First-principles data

Ti5NbAl2C4 (titanium niobium aluminum carbide) (P3m1, trigonal); r2SCAN; bulk resistivity at room temperature 43.9 micro-ohm cm
TiPt2S2Se4 (C2/m, monoclinic); HSE06+D3(BJ); theoretical Eg 0.52 eV
SnWMoTe6 (tin tungsten molybdenum telluride) (Cm, monoclinic); r2SCAN+rVV10; enthalpy of formation -0.04 eV/atom
RbBiIn2Cl6 (rubidium bismuth indium chloride) (R3, rhombohedral); HSE06; theoretical lowest direct bandgap 3.979 eV; directionally averaged hole effective mass (harmonic mean) 2.677 m_0; GH 1.94 GPa; Young's modulus (Voigt–Reuss–Hill average) 5.52 GPa; single-crystal elastic constant C11 17.81 GPa; single-crystal elastic constant C12 15.09 GPa
ordered Ge0.625Sn0.375 (R3m, rhombohedral); HSE06; theoretical Eg 0.00 eV
MgVO3 (magnesium vanadium oxide) (Cmcm, orthorhombic); HSE06 (remark: without LO-TO splitting); highest Γ-point phonon frequency 1021 cm-1
Cu2HgTiSe4 (copper mercury titanium selenide) (I-42m, tetragonal); PBEsol; frequency of the lowest Γ-point optical mode (negative values denote imaginary frequencies) 33.45 cm-1
La3As2O (Immm); LAK; near-Fermi-level density of states (DOS, window half-width ≈ 0.2 eV) 0.294 states/eV per atom
CaZr2Ni2 intermetallic (I4/mmm, tetragonal); PET-OMat-S (machine-learned potential); V/N 20.5 Å3/atom
Sc6Zn2CO (Fm-3m, cubic); SevenNet-0 (machine-learned potential); θD from elastic constants 366.5 K
alpha-ThSi2-type lanthanum disilicide; rev-vdW-DF2 (remark: without LO-TO splitting); highest Γ-point phonon frequency 400 cm-1
Au2AlBSe4 (I-4, tetragonal); AK13 (remark: doubtful); mean electronic dielectric constant ε∞ 8.538; direction-averaged n(0) 2.922
V6NiPt (Pm-3), on the lattice of Ta6NiPt; r2SCAN; mean NN distance 2.606 Å; mean bond length between the V site and its 14 nearest neighbours 2.974 Å
WSnMo2S8 (tungsten tin molybdenum sulfide) (P-6m2, hexagonal); HSE06+D3(BJ); enthalpy of formation -0.77 eV/atom
Ta3In intermetallic (P4/mmm, tetragonal); PBEsol; near-Fermi-level density of states (DOS, window half-width ≈ 0.2 eV) 0.556 states/eV per atom; Fermi velocity averaged over the Fermi surface 3.684 10⁵ m/s; GH 80.20 GPa; Young's modulus (Voigt–Reuss–Hill average) 207.8 GPa; single-crystal elastic constant C11 255.2 GPa; single-crystal elastic constant C12 151.8 GPa
ScAlWO6 (scandium aluminum tungsten oxide) (P312, trigonal); PBEsol; bulk modulus 183 GPa
Na3LiTe2 (P-4m2); SevenNet-l3i5+D3(BJ) (machine-learned potential); single-crystal elastic constant C44 8.61 GPa; polycrystalline Poisson's ratio ν (Hill average) 0.293; longitudinal sound velocity vl (polycrystalline) 3.074 km s⁻¹; transverse wave speed cT in a polycrystalline solid 1.664 km s⁻¹; θD from elastic constants 180.8 K
HfWZn4 intermetallic (F-43m, cubic); HSE03; near-Fermi-level density of states (DOS, window half-width ≈ 0.2 eV) 0.388 states/eV per atom
anatase (titanium dioxide), -1% (100) biaxial strain; HSE06+BSE; binding energy of the first direct exciton 0.333 eV; lowest bright exciton energy 3.641 eV; RI at 589 nm (incl. excitons) 2.558 [measured: TiO2 (I41/amd): exciton binding = 0.18 eV (for the direct exciton, relative to the direct gap, at 20 K, by photoemission and ellipsometry, on an n-doped single crystal); unstrained TiO2 (anatase, I41/amd): refractive index = 2.49 (visible)]
Hg3Zn2SeTe4 (R3m, rhombohedral); PET-OMAD-S (machine-learned potential); bulk modulus 45 GPa
In2Ga2NSb3 (P3m1, trigonal), +3.6% shear deformation between [11-20] and [0001]; PBEsol+D3(BJ); near-Fermi-level density of states (DOS, window half-width ≈ 0.2 eV) 0.188 states/eV per atom
TeCl3 (Cm, monoclinic); HSE06+D3; theoretical Eg 3.64 eV
Cu2InAlTe4 (copper indium aluminum telluride) (I-4, tetragonal); r2SCAN; mass per unit volume 5.610 g/cm3; mean NN distance 2.619 Å; lattice parameter along the a axis 6.137 Å; unit-cell edge length c 12.25 Å; mean bond length between the Cu site and its 4 nearest neighbours 2.587 Å
Cu3AsSe4 (P-43m, cubic); PET-OMat-S (machine-learned potential); longitudinal sound velocity vl (polycrystalline) 3.978 km s⁻¹; transverse wave speed cT in a polycrystalline solid 1.748 km s⁻¹; θD from elastic constants 209.4 K [measured: Cu3AsSe4 (I-42m): longitudinal speed of sound = 3.5 km/s (298 K, ultrasound), transverse speed of sound = 2.1 km/s (298 K, ultrasound); Cu3AsSe4 (sphalerite, F-43m): Debye temperature = 169 K]